SrPdIn3 (space group Pnma) by r²SCAN -> volume 25.0 Å^3/atom
RbBaSiO3(OH) (space group P2_1, No. 4) by r²SCAN -> volume 15.8 Å^3/atom
K3AlSb2 (space group Ibam, No. 72) by r²SCAN -> volume 37.8 Å^3/atom
L10 PtCd by r2SCAN+rVV10 -> volume 16.8 Å^3/atom
Ca2CuIn3 (space group Cm) by r²SCAN -> volume 24.7 Å^3/atom
Be2Si2AsP3 (space group C2, No. 5) by r2SCAN+rVV10 -> volume 17.1 Å^3/atom
CsLi2(OH)3 (space group P2_1/m, No. 11) by r²SCAN -> volume 11.3 Å^3/atom
Y2O2Te (yttrium oxytelluride) (space group I4/mmm, No. 139) by r²SCAN -> volume 19.2 Å^3/atom
LiZnSb (space group F-43m) by r2SCANh -> volume 21.3 Å^3/atom
SrCu2O2 (space group I41/amd) by r²SCAN -> volume 14.6 Å^3/atom
CaTh3As4 (space group Pm-3m) by r²SCAN -> volume 27.1 Å^3/atom
Ca2Sc2FeAl3 (space group P4/mmm, No. 123) by r²SCAN -> volume 21.7 Å^3/atom
rutile SnO2 (space group P42/mnm) by HSE -> volume 12.0 Å^3/atom [experiment: volume = 11.92 Å³/atom (diffraction)]
BaSr7MnTi7O24 (space group R3m, No. 160) by r²SCAN -> volume 11.9 Å^3/atom
Cu11Mn13O32 (space group C2/m) by r²SCAN -> volume 10.1 Å^3/atom
Ca7Sb3N2 (space group I4/mmm, No. 139) by r2SCAN+rVV10 -> volume 24.4 Å^3/atom
perovskite dysprosium orthochromite by r2SCAN+U -> volume 10.9 Å^3/atom [experiment: volume = 11.01 Å³/atom (diffraction)]
Ca7Ge3N2 (space group Cmmm, No. 65) by r²SCAN -> volume 22.2 Å^3/atom
chalcopyrite CuGaSe2 (space group I-42d) by r2SCAN+rVV10 -> volume 21.5 Å^3/atom [experiment: volume = 21.76 Å³/atom (293 K, diffraction)]
RaCd2P2 (space group P-3m1, No. 164) by r2SCAN+rVV10 -> volume 26.4 Å^3/atom
CeThN2 (space group R-3m), no spin by r²SCAN -> volume 16.7 Å^3/atom
Sc4SiS3 (space group I4/mmm, No. 139) by r²SCAN -> volume 18.4 Å^3/atom
GdBiO3 (space group R-3, No. 148) by r²SCAN -> volume 15.9 Å^3/atom
FeNi9Ga2 (space group P4/mmm, No. 123) by r²SCAN -> volume 11.0 Å^3/atom
ZrTiAs (space group I4/mmm) by r²SCAN -> volume 17.7 Å^3/atom
SrNi2GeAs (space group I4mm) by GGA-PBEsol -> volume 17.2 Å^3/atom
Th2C2Se (space group C2/c, No. 15) by r²SCAN -> volume 20.1 Å^3/atom
HgMoO4 (mercuric molybdate) (space group C2/c, No. 15) by r2SCAN+U -> volume 13.8 Å^3/atom [experiment: volume = 13.58 Å³/atom (diffraction)]
delafossite YCuO2 (space group R-3m, No. 166) by r²SCAN -> volume 15.3 Å^3/atom
Zn2GeS4 (space group I-4, No. 82) by r²SCAN -> volume 20.7 Å^3/atom
MoFeP (space group Pnma, No. 62) by r²SCAN -> volume 11.9 Å^3/atom
Re2SeS3 (space group P-1) by r²SCAN -> volume 20.2 Å^3/atom